{"compound": "Bi(IO3)(SeO3)", "space_group": "P21/c", "method": "r2SCAN+rVV10", "bulk modulus B [GPa]": 49}
{"compound": "hexagonal yttrium oxide sulfide", "method": "HSE", "calculated minimum direct energy gap [eV]": 4.39, "calculated band gap with SOC [eV]": 4.10, "measured": "band gap = 4.8 eV"}
{"compound": "In3Ge(PF6)3ClF", "space_group": "P1", "system": "gap: G0W0", "method": "the Bethe-Salpeter equation (on r2SCAN's bands)", "BSE-calculated electron–hole binding energy of the lowest-lying spin-singlet exciton [eV]": 1.688, "energy of the first bright exciton relative to the lowest singlet exciton [meV]": 236, "offset above S_1 of the lowest singlet exciton that is not optically dark [meV]": 0.000, "total oscillator strength of the first bright excitonic transition [per nm³]": 0.17, "f_osc (first bright exciton, optimal polarization) [per nm³]": 0.5, "energy of the lowest singlet exciton relative to the lowest triplet [meV]": 1385.0}
{"compound": "monoclinic Cs4Al2O4(O2)", "space_group": "C2/m", "system": "(40-1) slab", "method": "r²SCAN", "surface energy [J m⁻²]": 0.50}
{"compound": "orthorhombic Be3SiS5", "space_group": "C222_1", "method": "r2SCAN+rVV10", "G-modulus [GPa]": 56, "modulus of elasticity [GPa]": 136}
{"compound": "trigonal SiI2 (silicon diiodide)", "space_group": "P-3m1", "method": "r2SCAN+rVV10", "bulk modulus B [GPa]": 19}
{"compound": "orthorhombic AgNiVO4 (201)", "space_group": "Pnma", "method": "r2SCAN+U", "surface energy [J m⁻²]": 0.84}
{"compound": "Ca13Zr2Ir2", "space_group": "I4/mmm", "system": "wavelength: 633, thickness: 10", "method": "r2SCAN, from the optical spectrum", "free-carrier plasma frequency ω_p [eV]": 1.81}